Compound & Space group & Case & Method & Remark & Result & experiment \\
\hline
hexagonal Mo3Nb2HfN6 & P-62m, #189 & - & optB88-vdW & - & DOS near E_F (about ±0.4 eV) 0.355 states/eV per atom & - \\
FeCu & P4/mmm & - & RPBE & doubtful: it includes the strain energy of another functional's geometry & formation enthalpy 0.2 eV atom⁻¹ & FeCu (alloy, Fm-3m): formation enthalpy = 25.99 kJ/mol (DSC heat of decomposition into Fe and Cu) \\
hexagonal aluminium monoxycarbide & P-6m2, #187 & - & PBEsol & - & calculated E_g 1.8 eV & - \\
orthorhombic ordered Al0.25In0.5Ga0.25Te0.75Se0.25 & Immm, #71 & - & LAK & doubtful: it includes the strain energy of another functional's geometry & energy relative to the composition-weighted average of In3GaTe3Se and Al3GaTe3Se in their Immm forms 27.35 meV/atom & - \\
(0 1 0)-oriented orthorhombic MoWNb surface & Fmm2, #42 & 11.3 Å film & PBEsol & - & surface energy 3.0 J/m² & - \\
HfSiO4 & I41/amd & (110) surface, 11.7 Å film & HSE06@PBE & - & calculated smallest direct gap 6.268 eV & - \\
TiTaNbC3 & P2/m & - & PBE & - & DOS near E_F (about ±0.4 eV) 0.326 states/eV per atom & - \\
Ti3Fe5 & Im-3m & - & PBEsol & - & a 5.762 angstrom & - \\